DFT results

With r²SCAN, we obtain for CaNb₂O₆ (space group C2/m) a volume of 14 Å^3/atom. Experiment gives CaNb2O6 (Pbcn) a volume of 12.41 Å³/atom (diffraction).
With r2SCAN+rVV10, we obtain for Fe₄Te₃Se (space group Imm2) an E_f of -0.2 eV atom⁻¹.
Calculations on FeAl₃ (space group Cmcm) with r²SCAN yield a volume of 14 Å^3/atom.
Calculations on CaFe2As2 (space group I4/mmm) with r²SCAN yield a rigidity modulus of 23.4 GPa, an E-modulus of 62.4 GPa, a Poisson ratio of 0.33, a mass density of 5.39 g/cm³, a hydrostatic bulk modulus of 60.5 GPa and an A_U of 2.2.
Calculations on C11H13N5O5 (space group P1) with HSE06 yield a computed E_gap of 4.0 eV.
Calculations on CrSiSe3 (space group R-3) with r2SCAN+rVV10 yield a pressure coefficient of the band gap dE_g/dP of 0.3 meV/GPa, a computed bandgap volume deformation potential α_V of -0.01 eV, a computed a_V (lowest direct gap) of 0.22 eV, a logarithmic volume derivative of the magnetic moment of 0.18 and a hydrostatic bulk modulus of 28.9 GPa.
Calculations on Au₃InSn (space group Pmmn) with r²SCAN yield an ε_1 at 633 nm of -21 and an absorptive part ε_2 of the complex permittivity for 633 nm light of 18.
With r2SCAN+rVV10, we obtain for BaSnSb (space group P4/nmm) a computed E_g (with SOC) of 0.00 eV.
Calculations on BiFeSc₂O₆ (space group R3) with r2SCAN+U yield a V_zz(Bi) of 16.9 ×10²¹ V/m², a Bi-site field-gradient asymmetry parameter of 0.01, a magnitude of the Bi quadrupole coupling constant of 172 MHz, a highest-frequency Bi NQR line of 28.7 MHz, a V_zz(Fe) of 1.07 ×10²¹ V/m² and a Fe-site field-gradient asymmetry parameter of 0.02.
Calculations on Pu2AsI2 (space group P-3m1) with r2SCAN+rVV10 yield an E_f of -1.4 eV atom⁻¹.
Calculations on AgRhF₄ (space group Cmmm) with r²SCAN yield an energy above hull (E_hull) of 54 meV atom⁻¹, a cohesive energy E_c of 3.53 eV atom⁻¹ and a mass density of 5.39 g/cm³.
Calculations on K₂BaSb₂O₇ (space group I4/mmm) with r²SCAN yield a Sb 5p electron count per atom (filled states) of 1.1, an occupied Sb 5p band center relative to the valence band maximum of -4.76 eV, an O 2p electron count per atom (filled states) of 5.2 and an occupied O 2p band center relative to the valence band maximum of -1.94 eV.
Calculations on Co₃OF₅ (space group P-1) with r2SCAN+U shifted to the HSE06 gap yield a computed absorption edge offset above E_g of 0.26 eV, an E_onset (direct absorption, α = 10/μm) of 2.73 eV, an optical absorption coefficient for vertical transitions at a wavelength of 589 nm of 0.00 per μm and an ideal solar cell efficiency for a 0.5 μm thick absorber with direct absorption only of 7.7 %.
With r²SCAN, we obtain for ScNiRhIr (space group Pmmm) an Ir 5d electron count per atom (filled states) of 8.0 and a band center ε_5d − E_F of occupied Ir states of -2.79 eV.
Calculations on Mg₂GaTaN₄ (space group Pmn2₁) with r2SCAN + SOC yield a valence-band spin splitting of 2 meV and a spin splitting of the conduction band of 63 meV.
With r²SCAN, we obtain for Li₂ZrGeSe₄ (space group P2/m) an E_f of -1.2 eV atom⁻¹.
With r²SCAN, we obtain for TiRhAs (space group Pnma) a rigidity modulus of 82.3 GPa, an E-modulus of 216 GPa, a Poisson ratio of 0.31, a mass density of 8.36 g/cm³, a hydrostatic bulk modulus of 193 GPa and an A_U of 0.13.
With r2SCAN+rVV10, we obtain for Rb2Ni2PtSe4 (space group Fmmm) an energy above hull (E_hull) of 9 meV atom⁻¹, a cohesive energy E_c of 3.91 eV atom⁻¹, a mass density of 5.99 g/cm³ and a ΔH_f (incl. SOC) of -0.743 eV atom⁻¹.
With r²SCAN, we obtain for SrTiNbIr₂ (space group I-4m2) a total DOS at the Fermi energy calculated with SOC of 0.62 per eV per atom.
Calculations on Ti₄Mo₂Si₃C₃ (space group C2/c) with r²SCAN yield an absorptive part of the interband relative permittivity at 0.5 eV of 88, an absorptive part of the interband relative permittivity at 0.75 eV of 43, an absorptive part of the interband relative permittivity at 1 eV of 27, an absorptive part of the interband relative permittivity at 1.25 eV of 21, an absorptive part of the interband relative permittivity at 1.5 eV of 20 and an absorptive part of the interband relative permittivity at 2 eV of 17.
Calculations on Bi₄Te₃Se₃ (space group R3m) with r2SCAN shifted to the HSE06 gap + SOC yield a static refractive index n(0) of 5.50, an ε_∞ of 30.3, an index of refraction at 589 nm of 5.06, a long-wavelength birefringence of 0.940, an optical anisotropy Δn (589 nm) of 0.912 and an E_onset (direct absorption, α = 1/μm) of 0.31 eV.
With r²SCAN, we obtain for NiPd6Sb2 (space group R-3m) a nearest-neighbour Ni–Sb distance of 2.55 Å, a nearest-neighbour Pd–Sb distance of 2.61 Å and a nearest-neighbour Ni–Pd distance of 2.66 Å.
Calculations on FeSc₂VO₆ (space group P1) with HSE06 yield a computed smallest direct gap of 1.86 eV.
Calculations on MnPoI₆ (space group P-31m) with r2SCAN+U+rVV10 yield a conduction-band effective mass parallel to the ab plane of 0.85 m_0 and an electron effective mass along [001] of 0.41 m_0.
With r2SCAN+U+rVV10 shifted to the HSE06 gap, we obtain for MnBrF (space group P21/m) a principal index of refraction at λ = 589 nm with vibration direction 32° from c of 1.77, a n (λ = 589 nm, E at 53° to a) of 1.81 and a refractive index n_b at 589 nm of 1.82.
Calculations on Mo₂Ga (space group I4/mmm) with r²SCAN yield a plasma energy ħω_p of 5.10 eV, a Fermi velocity v_F (rms) of 4.29 ×10⁵ m/s, an interconnect figure of merit ρλ of 9.28 ×10⁻¹⁶ Ω m², a ħω_p,min of 4.84 eV, a largest principal plasma frequency of 5.58 eV and a product of bulk resistivity and mean free path (ρ_0λ) along the optimal axis of 8.35 ×10⁻¹⁶ Ω m².
With r²SCAN, we obtain for CaNi₂P₄ (space group Fddd) a density of electronic states at ε_F of 0.34 per eV per atom.
Calculations on K₄La₃CeTe₈ (space group R-3m) with HSE06 yield a computed E_gap of 2.2 eV.
Calculations on ZnMnAl₄Se₈ (space group P-4) with r2SCAN+rVV10 yield a conduction-band effective mass parallel to the ab plane of 0.77 m_0 and an electron effective mass along [001] of 0.86 m_0.
With r2SCAN+U+rVV10, we obtain for FeHCl₄ (space group P2₁/m) a mean Fe Bader volume of 11.1 Å3, a mean H Bader volume of 4.3 Å3 and a mean Cl Bader volume of 32.2 Å3.
With r²SCAN, we obtain for Ti5Rh6Sn (space group Immm) a plasma energy ħω_p of 2.98 eV, a Fermi velocity v_F (rms) of 3.19 ×10⁵ m/s, an interconnect figure of merit ρλ of 19.9 ×10⁻¹⁶ Ω m², a ħω_p,min of 1.29 eV, a largest principal plasma frequency of 4.54 eV and a product of bulk resistivity and mean free path (ρ_0λ) along the optimal axis of 9.96 ×10⁻¹⁶ Ω m².
Calculations on Ba5Nd8Mn4O21 (space group I4/m) with r2SCAN+U yield a mean Mn spin magnetic moment including the spin polarization it induces of 5 μ_B.